Simulation summary

Crystal	Symmetry	System	Theory	Calculated bandgap energy [eV]	experimental value
Zr2S3	R-3	-	vdW-DF3-opt2	0.00	-
CoPTe	Pca21	(010) surface, 5.8 Å film	TM	0.55	-
Ba2InO3F	P4/nmm	(1 0 0) slab, 4.2 Å film	sX-LDA	2.88	bulk Ba2InO3F (P4/nmm): band gap 4.28 eV (powder, diffuse reflectance)
RhCoZnAl	F-43m	(1 1 0) slab, 8.2 Å film	HSE12s	0.00	-